First-principles data

trigonal Bi₂Mg₂Yb in P-3m1, under biaxial strain of +2.4% in the (0001) plane, other dimensions fixed; PW91; theoretical VBM–CBM gap: 0.0 eV; vs lab value: unstrained Bi2Mg2Yb (P-3m1): band gap = 0.2 eV (powder, thermal gap from Arrhenius fit of intrinsic resistivity)
tetragonal Sn₃Ge in P-4m2, biaxially strained by -2.4% in the (001) plane; r²SCAN; theoretical VBM–CBM gap: 0.0 eV
tetragonal Hf₃SiO₈ in P-4m2; GW (G₀W₀@PBE); theoretical VBM–CBM gap: 3.2 eV
hexagonal AlBaBO₃F₂ in P-62c, biaxially strained by -0.5% in the (0001) plane; PBE0@PBE; theoretical VBM–CBM gap: 9.1 eV; vs lab value: unstrained AlBaBO3F2 (P-62c): optical gap = 7.52 eV (UV absorption edge)
trigonal SnVS₂Se₂ in P3m1, under biaxial strain of +1.6% in the (0001) plane, other dimensions fixed; rev-vdW-DF2; theoretical VBM–CBM gap: 0.0 eV
tetragonal BST50 in P4/mmm, uniaxially strained by +1.5% along [001], zero transverse strain; PBEsol; theoretical VBM–CBM gap: 1.7 eV; vs lab value: Ba0.5Sr0.5TiO3 (alloy, Pm-3m): optical gap = 3.05 eV (film, spin-coated at 5500 rpm on Si, annealed at 850 C, Tauc plot from reflectance)
CdZnBr2I2 in Pmm2; HSE06@PBE; theoretical VBM–CBM gap: 2.9 eV
2H-WSe2 in P63/mmc; GW (G₀W₀@PBE); theoretical VBM–CBM gap: 1.4 eV; vs lab value: band gap = 1.2 eV (2H, bulk, indirect)
monoclinic manganese(II) bromide in C2/m; HSEsol; theoretical VBM–CBM gap: 4.3 eV; vs lab value: MnBr2 (P-3m1): band gap = 4.4 eV (film, 1 layer, 1.7 K, scanning tunnelling spectroscopy)
orthorhombic ZrHf₃N₄ in Imm2, uniaxial strain ∥ [010]: -2%; TPSS; theoretical VBM–CBM gap: 0.0 eV
cubic HfCrSr₂O₆ in Fm-3m; LDA; theoretical VBM–CBM gap: 0.0 eV
trigonal Ga₃InTeSe₃ in P3m1, at 1.5 GPa; HSE06+D3(BJ); theoretical VBM–CBM gap: 0.6 eV
tetragonal ZrHf₃O₈ in P-42m; GW (G₀W₀@PBE); theoretical VBM–CBM gap: 6.1 eV
monoclinic HZO in Pc, biaxially strained by -1% in the (010) plane; PBE; theoretical VBM–CBM gap: 4.1 eV
trigonal Zn₃CdO₄ in P3m1, biaxially strained by +1.5% in the (0001) plane; HSE06@PBE; theoretical VBM–CBM gap: 1.7 eV; vs lab value: Zn3CdO4 (alloy, P63mc): band gap = 2.46 eV (film, near-band-edge luminescence)
orthorhombic BC₂N in Pmm2; SCAN; theoretical VBM–CBM gap: 2.1 eV; vs lab value: BC2N (phase not stated): band gap = 2.0 eV
monoclinic NbHf₃N₄ in C2/c; PBE; theoretical VBM–CBM gap: 0.0 eV
monoclinic Lu₄O₃Te₃ in Cm; HSE06@PBE; theoretical VBM–CBM gap: 1.7 eV
rhombohedral AlAgSSe in R3m, under biaxial strain of +3% in the (0001) plane, other dimensions fixed; HSEsol; theoretical VBM–CBM gap: 0.2 eV
monoclinic AlIn₃N₄ in Pc; PBE; theoretical VBM–CBM gap: 0.5 eV
trigonal GeSi₃C₄ in P3m1, uniaxial strain ∥ [0001]: +1.5%; HSE06@PBE; theoretical VBM–CBM gap: 2.8 eV
monoclinic Zn₂GeSiN₄ in P2₁, +2.25% [001]/[010] shear strain; PBE; theoretical VBM–CBM gap: 2.8 eV
Al5P2As3 in Cm, on the lattice of Ga5P2As3; HSEsol; theoretical VBM–CBM gap: 1.9 eV
hexagonal tin dioxide in P6₃mc, biaxially strained by +1.5% in the (0001) plane; GW (G₀W₀@PBE); theoretical VBM–CBM gap: 2.3 eV; vs lab value: SnO2 (P42/mnm): band gap = 3.6 eV (n-type)
cubic magnesium phosphide in Pn-3m, biaxially strained by +0.75% in the (111) plane; HSE06@PBE; theoretical VBM–CBM gap: 1.7 eV; vs lab value: unstrained Mg3P2 (Ia-3): band gap = 1.6 eV (approximate value)
hexagonal Zn₃YC₂ in P6/mmm; PBEsol; theoretical VBM–CBM gap: 0.0 eV
tetragonal PbMgO₂ in P4mm; HSE06@PBE; theoretical VBM–CBM gap: 2.5 eV
tetragonal SnGeO₂ in P4/nmm; HSE03; theoretical VBM–CBM gap: 1.4 eV
trigonal Al₄TeSeS₂ in P3m1; PBE+D3(BJ); theoretical VBM–CBM gap: 0.3 eV
monoclinic RhCoLi₂O₄ in C2/m; SCAN; theoretical VBM–CBM gap: 1.7 eV
VMoS₄, sheet, uniaxial strain εyy = -0.8%, y in-plane and ⊥ shortest lattice vector; PBEsol; theoretical VBM–CBM gap: 0.0 eV
NaHF2 in R-3m, -1.2% uniaxial strain along [0001]; HSE06@PBE; theoretical VBM–CBM gap: 9.1 eV